{"formula": "hexagonal LaPt2B", "sg": "P6_222", "case": "+4.5% biaxial strain in the (0001) plane", "xc": "PET-OMAD-S (machine-learned potential)", "volume [Å³/atom]": 17.7, "observed": "unstrained LaPt2B (P6222): volume 17.38 Å³/atom (diffraction)"}
{"formula": "TiO2", "sg": "Pnma", "xc": "Buckingham (force field)", "volume [Å³/atom]": 17.1, "observed": "TiO2 (P42/mnm): volume 10.41 Å³/atom (diffraction)"}
{"formula": "W3MoSe8", "sg": "Pmm2", "case": "+1.5% biaxial strain in the (010) plane", "xc": "GFN1-xTB (tight binding)", "volume [Å³/atom]": 19.5}
{"formula": "CsSnI2Br perovskite", "sg": "P4/mmm", "case": "Pmmm order", "xc": "DFT (PBEsol)", "volume [Å³/atom]": 43.5}
{"formula": "wurtzite AlP", "sg": "P63mc", "case": "-1% uniaxial strain along [1-100]", "xc": "PET-OMAD-S (machine-learned potential)", "volume [Å³/atom]": 20.4}
{"formula": "tetragonal ordered Ge0.5Si0.5O2", "sg": "P-42_1m", "case": "-1.2% biaxial strain in the (001) plane", "xc": "rigid-ion Morse (force field)", "volume [Å³/atom]": 8.7}
{"formula": "NbWSi4", "sg": "P21/m", "case": "+2.4% biaxial strain in the (001) plane", "xc": "DFT (PBEsol)", "volume [Å³/atom]": 14.5}
{"formula": "tetragonal BaZrO2Se", "sg": "P4/mmm", "case": "at 10 GPa", "xc": "DFT (r2SCAN)", "volume [Å³/atom]": 18.2}
{"formula": "monoclinic In4Ga2SbAs5", "sg": "C2", "xc": "PET-OMat-S (machine-learned potential)", "volume [Å³/atom]": 28.7}
{"formula": "B1-molybdenum mononitride", "xc": "PET-OMat-S (machine-learned potential)", "volume [Å³/atom]": 10.2, "observed": "MoN (P63mc): volume 10.01 Å³/atom (diffraction)"}
{"formula": "LaNiZnSi", "sg": "Cmmm", "xc": "SevenNet-0 (machine-learned potential)", "volume [Å³/atom]": 19.2}
{"formula": "tetragonal NiRu", "sg": "P4/mmm", "xc": "DFT (LDA)", "volume [Å³/atom]": 11.7}